At the r2SCAN level, orthorhombic Ga₃Sn₅ in Pmmm, #47 shows an average volume per atom of 23.9 A^3/atom.

According to r2SCAN, Ta3Nb4Rh6 in R-3m has an average volume per atom of 16.1 A^3/atom.

At the PBEsol level, tetragonal Ba₃Sc₂Cu₂O₅S₂ in I4/mmm, #139 shows an average volume per atom of 16.2 A^3/atom.

At the mBEEF level, tetragonal La₂Pd₄GeSb₃ in P-4m2, #115 shows an average volume per atom of 21.5 A^3/atom.

At the MACE-MPA-0 (machine-learned potential) level, Ta2W3 in R-3m (-1.5% uniaxial strain along [0001]) shows an average volume per atom of 16.8 A^3/atom.

At the PET-OMat-S (machine-learned potential) level, tetragonal U₂Fe₂Ga in P4/mbm, #127 shows an average volume per atom of 16.6 A^3/atom.

At the PET-MAD-S 1.6 (machine-learned potential) level, trigonal Cd₃Zn₃Se₅Te in P3m1, #156 (ε_biax = +1.6% in the (0001) plane) shows an average volume per atom of 27.3 A^3/atom.

At the vdW-DF2 level, trigonal ordered TiS₁.₅Se₀.₅ in P3m1, #156 shows an average volume per atom of 22.0 A^3/atom.

At the r2SCAN level, CaCoNiSi2 in I-4m2 shows an average volume per atom of 14.9 A^3/atom.

According to PET-OMat-S (machine-learned potential), cubic PuGa₃ in Pm-3m, #221 has an average volume per atom of 19.6 A^3/atom.

At the EAM (force field) level, A15 molybdenum shows an average volume per atom of 16.4 A^3/atom. Experimentally, Mo (Im-3m) has a volume of 15.58 Å³/atom (diffraction).

At the r2SCAN level, orthorhombic CeRu₂CP in Cmcm, #63 (ε_biax = +2.25% in the (001) plane) shows an average volume per atom of 15.4 A^3/atom.

At the r2SCAN level, rhombohedral Ba₆Pd₅O₁₅ in R32, #155 shows an average volume per atom of 15.3 A^3/atom.

At the r2SCAN level, trigonal tribarium dinitride (Ba₃N₂) in P-3m1, #164 shows an average volume per atom of 30.6 A^3/atom.

At the rVV10 level, monoclinic MnTaSe₃ in P2₁/m, #11 (at 2 GPa) shows an average volume per atom of 20.4 A^3/atom.

According to MS2, hexagonal KBaAs in P-62m, #189 has an average volume per atom of 34.9 A^3/atom.

At the WC level, orthorhombic ordered Mg₀.₂Hg₀.₂Zn₀.₆S in Imm2, #44 shows an average volume per atom of 21.0 A^3/atom.

According to PET-MAD-S 1.6 (machine-learned potential), orthorhombic dicalcium stannate (Ca₂SnO₄) in Pbam, #55 (ε_biax = +2% in the (100) plane) has an average volume per atom of 13.4 A^3/atom. When unstrained Ca2SnO4 (Pbam) is measured, the volume is 13.02 Å³/atom (diffraction).

At the PET-OMAD-S (machine-learned potential) level, tetragonal Ba₄Mg₃Li in P4/mmm, #123 shows an average volume per atom of 39.6 A^3/atom.

At the PET-OMat-S (machine-learned potential) level, MnFe3PtNi3 in Imm2 shows an average volume per atom of 12.0 A^3/atom.

According to r2SCAN, tetragonal NpCu₄Al₈ in I4/mmm, #139 has an average volume per atom of 15.0 A^3/atom.

At the r²SCAN-L level, BaBi2Al2O7 in R32 shows an average volume per atom of 17.7 A^3/atom.

According to HSE06, IrPt2AgAl4 in Pmmm has an average volume per atom of 14.5 A^3/atom.

At the r2SCAN level, A15 Nb₃Si (ε_biax = +2.4% in the (111) plane) shows an average volume per atom of 16.9 A^3/atom. Measurements on unstrained Nb3Si (Pm-3m) find a volume of 18.79 Å³/atom (diffraction).